Simulation summary

Calculations on Br1 Cr1 Po1 (P3m1) with r2SCAN+rVV10 yield an EFG V_zz (Cr) of 0.33 ×10²¹ V/m², a η_Q(Cr) of 0.00, a modulus of the chromium nuclear quadrupole coupling e²Qq/h of 1.20 MHz, a maximum chromium nuclear quadrupole resonance (NQR) frequency of 0.600 MHz, an EFG V_zz (Po) of -27.7 ×10²¹ V/m² and a η_Q(Po) of 0.00.

With DFT-r2SCAN, we obtain for Y3Ni2Si4 (C2/m) an ω_p of 3.12 eV, an RMS Fermi velocity of 3.66 ×10⁵ m/s, a ρλ of 19.9 ×10⁻¹⁶ Ω m², a lowest Drude plasma frequency of 2.37 eV, a maximum Drude plasma frequency of 3.47 eV and a ρ × λ (best axis) of 16.9 ×10⁻¹⁶ Ω m².

With r2SCAN+rVV10, we obtain for C8H18I4Si2 (P-1) a m_e* (DOS) of 1.6 mₑ, an effective density of states at the conduction band edge at 300 K of 5.1e+19 per cm³, an energy of the next conduction band above the lowest one of 0.63 eV, a hole effective mass of 1.3 mₑ, an effective hole mass for density of states calculations of 1.4 mₑ and a N_v at 300 K of 4.2e+19 per cm³.

With DFT-r2SCAN, we obtain for C1 Sb1 V2 (P63/mmc) an unscreened Drude plasma energy of 3.50 eV, a lowest bare plasma energy over all polarisations of 3.16 eV, a lowest volume plasmon energy E_p of 17.92 eV, a LSPR quality factor −ε′/ε″ (λ = 633 nm) of 0.24, an α_s (opaque sample) of 40 % and a luminous transmittance of a 10 nm thick film of 28 %.

With r2SCAN+U, we obtain for O1 Ti1 (P1) a volume of 10.7 Å³ per atom. Experiment gives O1 Ti1 (Fm-3m) a volume of 9.89 Å³/atom (diffraction).

With DFT-r2SCAN, we obtain for Ir1 Ni2 (C2/m) a shortest Ni–Ni bond length of 2.51 Å and a minimum nickel–iridium bond distance d_min of 2.54 Å.

Calculations on Ho1 Se2 Tl1 (R-3m) with r2SCAN+rVV10 yield a shear modulus of 27.8 GPa, an elastic modulus of 69.6 GPa, a lateral contraction ratio ν of 0.25, a density of 7.78 g/cm^3, a bulk modulus of elasticity of 47.2 GPa and an elastic anisotropy (universal index) of 0.79. Experimentally, Ho1 Se2 Tl1 (monoclinic) has a density of 7.4 g/cm³ (X-ray).

Calculations on F8 Mg2 Ni1 Sr1 (Cmmm) with r2SCAN+U yield a magnetic moment per atom of 0.00 Bohr magnetons per atom.

Calculations on Rb3Cd2Br7 (I4/mmm) with r2SCAN+SOC yield a spin-orbit-induced spin splitting in the valence band of 0.00 meV, a coefficient α of the SOC-induced valence-band spin splitting of 0.00 eV Å, a SOC-induced conduction-band spin splitting of 0.00 meV and a conduction-band spin-splitting constant α of 0.00 eV Å.

Calculations on CoSn(SO4)2 (P-1) with r2SCAN+U yield a maximum spin moment within an atomic sphere of 2.62 Bohr magnetons.

With DFT-r2SCAN, we obtain for Ga1 Sc2 Si1 (Amm2) an electronic DOS at the Fermi energy of 0.61 per eV per atom.

With DFT-r2SCAN, we obtain for Sc4Pd2ZnGa (R-3m) a volume of 18.3 Å³ per atom.

With DFT-r2SCAN, we obtain for Mo5 V4 Zr1 (P4/mmm) a hyperbolic bandwidth of 0.00 eV and an absorptive part ε_2 of the interband dielectric function averaged from 800 to 2500 nm of 49.

Calculations on Ir4 Nb3 Zn1 (P4/mmm) with DFT-r2SCAN yield a minimum iridium–zinc bond distance d_min of 2.64 Å and a minimum niobium–iridium bond distance d_min of 2.74 Å.

Calculations on Br7 Na5 Sr1 (Cmcm) with r2SCAN+rVV10 yield an enthalpy of formation of -1.94 eV per atom.

Calculations on C2 Cu1 Hf4 In1 (P-6m2) with DFT-r2SCAN yield an enthalpy of formation of -0.64 eV per atom.